First-principles data

Q: What does r2SCAN+D3(BJ) give for CS$_{14}$ [R$\bar{3}$m] (under 1 GPa)?
A: The volume is 23.8 Å³ per atom.
In experiments on CS14 (R-3m) at ambient pressure, the volume is 25.30 Å³/atom (diffraction).

Q: What does HSE12s give for Ti3Pt4 [I4/mmm]?
A: The volume is 15.7 Å³ per atom.

Task: estimate the r²SCAN result for Lu$_{2}$IrCo [P4/mmm] (under 2.5 GPa).
Answer: volume 17.9 Å³ per atom

Task: estimate the HSE06 result for BiInCs₂I₆ [Fm-3m] (biaxial ε∥ = -3%, (111) plane).
Answer: volume 50.4 Å³ per atom